Computed values

Formula, Space group, Case, expt., Functional, Remark, Result
Ba₃Sr₄Ge₁₃, "P3, trigonal", -, -, DFT (r2SCAN), -, B0 46 GPa
TiNiAu, "P4/nmm, tetragonal", "(110) slab, spin-restricted", -, r²SCAN+rVV10, -, workfunction 4.69 eV
MgCr₃N₄, "P2₁/m, monoclinic", (100) slab, -, DFT (r2SCAN), -, surface energy per unit area 1.25 J/m²
TiCuAg₂, "Pmmn, orthorhombic", -, -, DFT (r2SCAN), -, elastic shear modulus 43 GPa; Young's modulus 116 GPa
La2Sc2O5, Imma, -, -, DFT (r2SCAN), -, net magnetization 0.00 Bohr magnetons per atom
SrGa2SeS3, Fddd, -, -, hybrid DFT (HSE06), -, theoretical minimum direct band gap 3.65 eV; theoretical band-gap energy (incl. SOC) 3.59 eV
CoMnScSbO6, R3, -, -, DFT (r2SCAN), -, elastic shear modulus 81 GPa; Young's modulus 212 GPa
RbMnN₂, "Cmce, orthorhombic", -, -, DFT (r2SCAN), -, net magnetization 0.00 Bohr magnetons per atom
Ti₂Pt₂AlSb, "I4̄2d, tetragonal", -, -, DFT (r2SCAN), -, net magnetization 0.00 Bohr magnetons per atom
NiSeO₃, "Pnma, orthorhombic", -, -, r²SCAN+rVV10, -, ρ 5.74 g/cm^3; crystal binding energy relative to isolated atoms 4.27 eV atom⁻¹
CuPt-ordered In₀.₅Ga₀.₅As, "R3m, rhombohedral", -, -, "the study of doping limits (r²SCAN, against HSE06's band edges)", -, "lowest Fermi level attainable by p-type doping, referenced to the VBM -0.65 eV; n-type Fermi-level pinning position below the conduction band edge -0.99 eV"
SrGeO₃, "P1̄, triclinic", -, "SrGeO3 (cubic perovskite, Pm-3m): band gap = 2.8 eV", hybrid DFT (HSE06), -, theoretical band-gap energy 5.38 eV
La₃SiTe₂, "C2/c, monoclinic", (101̄) slab, -, r²SCAN+rVV10, -, workfunction 3.11 eV
RbMnCoAs₂, "I4̄m2, tetragonal", -, -, DFT (r2SCAN), the magnetic order is undecided, largest site-resolved magnetic moment 3.32 μ_B; saturation magnetic polarisation Js 0.12 T; Fermi-level spin polarization magnitude 18 %
La₆Ce₃N₁₀, "Cm, monoclinic", -, -, DFT (r2SCAN), -, B0 128 GPa
Mg₂Be₆Te₃Se₅, "P1, triclinic", -, -, derived from a search for surface states (r²SCAN+rVV10), may differ on a face or cut of like energy, surface-to-bulk band gap ratio (semilocal DFT) 96 %